compound, space group, system, method, remark, result, lab value
HfTaS2Se2, Cm, "As substituting for Se (next to 3 Ta), 1 in 12", r2SCAN+D3(BJ), -, density of states within about 0.4 eV of the Fermi energy 0.306 states/eV per atom, -
Y3Cu2Zn4, -, "(001) thin film, ≈8-Å-thick layer, indices in the ordered crystal's lattice basis", HSE06, -, computed energy band gap 0.00 eV, -
NiPdCuSn, #216, -, r2SCAN, -, cell volume per atom 14.3 A^3/atom, -
Y5TiN6, #12, -, HSE06, -, density of states within about 0.4 eV of the Fermi energy 0.134 states/eV per atom, -
CaCu6As2, #123, "neutral boron interstitial, supercell of 36 atoms", r2SCAN+SOC, -, density of states within about 0.4 eV of the Fermi energy 0.292 states/eV per atom, -
Y5ScN6, #12, "indium replacing yttrium (site 3 of 3), substituted fraction x = 1/15", rVV10, doubtful: it includes the strain energy of another functional's geometry, substitution energy E_sub 4.23 eV, -
Ta2NbSiC4, #156, "germanium replacing carbon (next to 1 Nb and 3 Ta), substituted fraction x = 1/16", PBEsol, -, density of states within about 0.4 eV of the Fermi energy 0.351 states/eV per atom, -
Y3Sc2Sb3, #193, -, PBEsol+SOC, -, density of states within about 0.4 eV of the Fermi energy 0.852 states/eV per atom, -
HfZr3C4, R-3m, "P substituting for C (next to 6 Zr), 1 in 16", r2SCAN, -, "lattice constant a 3.345 Å; cell parameter along the c axis 32.82 Å; doped-site bond distance d_avg, averaged over the 6 nearest neighbours 2.482 Å; relative variation of the volume per atom 2.522 %", -
B3 AlP, -, "bromine replacing phosphorus, Br doping level: 6.25%", HSE06, -, computed maximum bandgap in the neighbourhood of the Fermi energy 1.603 eV; computed HOMO-LUMO energy gap ΔE_HL 0.000 eV, "undoped AlP (F-43m): band gap 2.45 eV (300 K, indirect absorption edge)"
Ta3Nb3W2C4, #156, "neutral carbon vacancy (next to 6 Ta), supercell of 48 atoms", r2SCAN+SOC, -, density of states within about 0.4 eV of the Fermi energy 0.382 states/eV per atom, -
ordered Ga0.75Al0.25As, #160, "neutral aluminum vacancy (site 1 of 2), supercell of 48 atoms", HSE06, -, computed maximum bandgap in the neighbourhood of the Fermi energy 0.697 eV; computed HOMO-LUMO energy gap ΔE_HL 0.000 eV, "Ga0.75Al0.25As (alloy, F-43m): band gap 1.81 eV (film, 300 K, direct, reflectivity)"
CaLaYAg, #99, "(110)-oriented surface, 5.1 Å slab", r2SCAN+D3(BJ)-ATM, -, density of states within about 0.2 eV of the Fermi energy 1.025 states/eV per atom, -
GeSi11, P31m, -, GFN1-xTB (tight binding), -, computed maximum bandgap in the neighbourhood of the Fermi energy 0.357 eV; computed HOMO-LUMO energy gap ΔE_HL 0.357 eV, -
Sr3Hf2O7, #68, "sulfur replacing oxygen (site 2 of 3), substituted fraction x = 1/14", r2SCAN, -, lattice constant a 5.755 Å; b-axis length 22.00 Å; cell parameter along the c axis 5.751 Å; mean separation between the doped site and its nearest neighbour (NN) 2.570 Å; relative variation of the volume per atom 4.233 %, -
KZrSe2F, P21/m, "(010) surface, 5.7 Å film", r2SCAN+SOC, doubtful: it includes the strain energy of another functional's geometry, surface energy 0.60 J/m2, -
Zr2TaWC4, #10, "neutral tantalum-on-tungsten antisite defect, supercell of 32 atoms", HISS, -, density of states within about 0.4 eV of the Fermi energy 0.227 states/eV per atom, -
Ta2Ge, #62, "(100)-oriented surface, 13.6 Å slab", HSE06, -, density of states within about 0.2 eV of the Fermi energy 0.353 states/eV per atom, -
ZnMoN2, #186, "(11-20)-oriented surface, 7.2 Å slab", SG4, doubtful: it includes the strain energy of another functional's geometry, surface energy 2.71 J/m2, -
TaCo8, #139, -, EAM (force field), -, arithmetic mean of the Voigt and Reuss shear moduli 67.35 GPa; VRH Young's modulus 180.4 GPa; C11 288.3 GPa; C12 102.9 GPa; C13 165.6 GPa; C33 237.4 GPa, -
Pt2BiSe3, #166, "neutral bismuth vacancy, 48-atom supercell, referenced to the pure elements", r2SCAN, doubtful: it includes the strain energy of another functional's geometry, formation energy E_f -0.24 eV, -
V3Te, Pm-3n, -, MS-B86bl, -, density of states within about 0.4 eV of the Fermi energy 0.623 states/eV per atom, -
Pt5Cu, #12, "(100)-oriented surface, 17.4 Å slab", HSE06, -, computed energy band gap 0.00 eV, -
PtCu3Al, #160, "neutral platinum-on-aluminum antisite defect, supercell of 35 atoms", HSE06, -, density of states within about 0.4 eV of the Fermi energy 0.274 states/eV per atom, -
La2SeSTe4, -, sheet, r2SCAN, -, density of states within about 0.4 eV of the Fermi energy 0.166 states/eV per atom, -
Sr4Sb2N, #139, "(100)-oriented surface, 7.5 Å slab", r2SCAN, -, density of states within about 0.2 eV of the Fermi energy 0.713 states/eV per atom, -
Sn3CuO4, -, "arsenic replacing oxygen (next to 1 Cu) in a sheet, As doping level: 25%", r2SCAN, -, lattice constant a 3.563 Å; b-axis length 8.650 Å; separation of the outermost nuclei along the surface normal 2.684 Å; mean separation between the doped site and its nearest neighbour (NN) 2.335 Å; change in the in-plane area per atom 8.292 %, -
HfW3C4, #12, -, MACE-MPA-0 (machine-learned potential), -, arithmetic mean of the Voigt and Reuss shear moduli 138.7 GPa; VRH Young's modulus 357.1 GPa; Hill-averaged Poisson ratio 0.287; polycrystalline longitudinal sound velocity 5.592 km s⁻¹; transverse sound velocity v_t of the polycrystalline aggregate 3.057 km s⁻¹; elastic Debye temperature θ_D 458.0 K, -
CsAg3Se2, #12, "(100)-oriented surface, 7.6 Å slab", HSE06, -, VBM depth below vacuum 4.03 eV, -
GeO, #29, -, r2SCAN+rVV10, -, formation energy per atom -1.30 eV atom⁻¹, "GeO (phase not stated): formation enthalpy -261.9 kJ/mol, or -1.357 eV/atom (298 K)"
kutnohorite CaMnC2O6, -, -, mBEEF, -, maximum site-projected spin moment 4.599 Bohr magnetons, -
AgAlSiO4, #82, -, DD-PBE0, -, computed maximum bandgap in the neighbourhood of the Fermi energy 5.607 eV; computed HOMO-LUMO energy gap ΔE_HL 5.607 eV, -